Ba2CoSe2O6Cl2 in No. 58 was studied in r²SCAN+U (remark: without LO-TO splitting), where its ω_max(Γ) equals 832 1/cm.
Within r²SCAN and HSE06, BaFeN2 in Cmce is found to have an electronic contribution to the dielectric constant of 9.32, an ε_ionic of 11.6, a RI of 3.05, a birefringence of 0.956, a reflectance R (hν < Eg) of 0.257 and an αe of 11.1 Å³ per formula unit.
Within r2SCAN, the inner-shell 3d electrons of Sn atoms in B20 SnRh (reference: white tin, in space group 141) is found to have a binding energy EB (EF = 0) of 485.18 eV, a binding energy shift ΔEB of 0.28 eV, an initial-state contribution to the binding energy shift of -0.03 eV and a screening contribution to the core-level shift of 0.30 eV.
Within HSE06 with spin–orbit coupling, electrons in BeGeN2 in I-42d is found to have a Seebeck coefficient α for a doping density of 1e+18/cm³ at 300 K of -445 μV/K, a Seebeck coefficient α for a doping density of 1e+19/cm³ at 300 K of -253 μV/K, a Seebeck coefficient α for a doping density of 1e+20/cm³ at 300 K of -100 μV/K and a Seebeck coefficient α for a doping density of 1e+21/cm³ at 300 K of -26 μV/K.
Within r2SCAN, Ho2O2Se in No. 164 is found to have a maximum polar-mode LO frequency ωLO of 564 1/cm.
zinc orthotitanate (Zn2TiO4) in No. 227 was studied in r2SCAN (remark: without LO-TO splitting), where its ω_max(Γ) equals 763 1/cm. Experiment gives Zn2TiO4 (alloy, Fd-3m) a highest zone-centre phonon of 721 cm⁻¹ (295 K, polarized Raman).
Within r2SCAN, Sr6CaHfB6O18 in No. 148 (at 300 K) is found to have a lattice thermal conductivity of 1.4 W/mK, a κ_lat without phonon-isotope scattering of 1.4 W/mK, a κL at 100 nm grain size of 1.2 W/mK, a lattice component of thermal diffusivity of 0.62 mm²/s, a volumetric heat capacity at constant volume of 2.23 MJ/(m³ K) and a heat-capacity-weighted phonon–phonon linewidth in per cent of frequency of 3.8.
Within r2SCAN, ScCuAs2O7 in No. 5 (remark: signs depend on the cell's orientation) is found to have an ionic contribution to the Pockels coefficient r41 of -7.47 pm/V, an ionic contribution to the Pockels coefficient r43 of -1.36 pm/V, an ionic contribution to the Pockels coefficient r22 of 3.34 pm/V, an ionic contribution to the Pockels coefficient r52 of 3.96 pm/V, an ionic contribution to the Pockels coefficient r61 of -2.93 pm/V and an ionic contribution to the Pockels coefficient r63 of -0.24 pm/V.